| compound | space group | case | method | remark | result | experimental value |
|---|---|---|---|---|---|---|
| Al3N2As | - | (100)-cut slab, around 10 Å in thickness, indices relative to the ordered structure's axes, outermost As exchanged for Sb | DFT-PBE | - | ionization potential 5.13 eV | - |
| aluminum arsenide (AlAs) | - | - | AM05 | - | calculated widest gap near the Fermi level 1.475 eV; calculated gap between filled and empty levels 1.475 eV | band gap = 2.16 eV (cubic, indirect) |
| trigonal In3PSb2 | P3m1, #156 | Sn-for-In substitution (SnIn) (next to 4 Sb), sublattice concentration 1/12 | optB88-vdW | - | density of states within about 0.4 eV of the Fermi level 0.121 states/eV per atom | - |
| cubic TiSrLiH6 | F-43m, #216 | Zn-for-Li substitution (ZnLi), sublattice concentration 1/4 | DFT-PBE | doubtful: the cell isn't fully relaxed | net spin moment of the cell 5.001 μB; largest spin moment on one atom 0.981 μB | - |
| CdMg2ZnTe4 | Pm | - | DFT-PBEsol | - | bulk modulus 40 GPa | - |
| ZrTiO4 | P21 | - | DFT-PBE | doubtful: it includes the strain energy of another functional's geometry | energy of formation -3.18 eV per atom | ZrTiO4 (orthorhombic alpha-PbO2 type, disordered, Pbcn): formation enthalpy = -2015 kJ/mol (powder, 298 K, oxide-melt solution calorimetry with tabulated oxide enthalpies) |
| TiAg | P4/nmm | (100) surface, 4.3 Å film | DFT-PBE | - | density of states within about 0.2 eV of the Fermi level 1.339 states/eV per atom | - |
| rhombohedral SnHf3Y4O14 | R-3m, #166 | - | DFT-PBEsol | - | mean electron mass 0.68 electron masses | - |
| SnGeSi | C2/m | (100) surface, 12.4 Å film, hydrogen-capped | DFT-PBE | - | ionization potential 4.24 eV | - |
| monoclinic InGa3PBiSb2 | Cm, #8 | - | DFT-PBE | - | density 5.620 g/cm³; mean distance to the nearest neighbour 2.587 Å; lattice constant a 8.793 Å; lattice constant b 8.783 Å; lattice constant c 6.179 Å; β of the conventional cell 90.41 ° | - |
| monoclinic TaLi5O5 | C2/m, #12 | F-for-O substitution (FO) (site 2 of 3), x_F = 10% | DFT-PBEsol | doubtful | net spin moment of the cell 0.942 μB | - |
| Ti2CuZnSi4 | P-4m2 | - | DFT-PBEsol | - | density of states within about 0.4 eV of the Fermi level 0.243 states/eV per atom | - |
| monoclinic Ti2ZrPb3O9 | Pm, #6 | Fe-for-Ti substitution (FeTi) (6-fold site), sublattice concentration 1/4 | AM05 | - | calculated widest gap near the Fermi level 0.914 eV; calculated gap between filled and empty levels 0.395 eV | - |
| NaPF6 | R-3 | neutral P vacancy, 32-atom cell | rVV10 | - | calculated widest gap near the Fermi level 5.291 eV; calculated gap between filled and empty levels 0.112 eV | - |
| α-cristobalite silicon dioxide(001) surface | P41212, #92 | film 7.1 angstroms in thickness | MACE-MPA-0 (machine-learned potential) | - | surface energy 1.91 J/m² | SiO2 (phase not stated): mean surface energy = 0.2577 J/m² (powder, filler surface in air, sum of dispersion and polar components, gravimetric wetting measurement) |
| monoclinic GeSiC | C2/m, #12 | - | DFT (LDA) | - | density of states within about 0.2 eV of the Fermi level 0.068 states/eV per atom | - |